When BCT-OZn is calculated with LDA+U, the volume is 11.2 Å³/atom. Experiment gives OZn (P63mc) a volume of 11.80 Å³/atom (diffraction).
We ran DFT (LDA) on Cd2SSe (space group P3m1) (-4.5% biaxial strain in the (0001) plane) and found that its computed band gap is 0.37 eV.
When rhombohedral ordered LiTa0.5Nb0.5S3 (space group R-3) is calculated with DFT-PBEsol, the lattice constant a is 6.217 Å, the lattice constant c is 16.52 Å, the density is 4.325 g/cm³, the mean distance to the nearest neighbour is 2.430 Å, the shortest distance from Li to its first shell of neighbours is 2.480 Å and the longest distance from Li to its first shell of neighbours is 2.636 Å.
When monoclinic LiNbO3 (space group C2/m) is calculated with DFT (LDA), the energy relative to the R-3c structure is 44.52 meV/atom.
We ran DFT-r2SCAN on MgLaAlO4 (space group I4mm) and found that its formation energy is -2.74 eV/atom.
We ran MACE-MPA-0 (machine-learned potential) on tetragonal ordered Ca2Sb0.5As0.5 (space group I4mm) (remark: without LO-TO splitting) and found that its highest zone-center phonon is 216 cm-1.
When orthorhombic CN7Ti8 (space group Cmmm) (biaxial ε_∥ = +2%, (001) plane) is calculated with PET-OMat-S (machine-learned potential), the energy relative to the unstrained cell is 13.05 meV/atom and the mean in-plane stress, positive in tension is 10.29 GPa.
We ran PET-OMAD-S+D3(BJ) (machine-learned potential) on Y2Sc3GaN6 (space group C2/m) and found that its lowest optical phonon at the zone centre (negative if imaginary) is -30.95 cm⁻¹.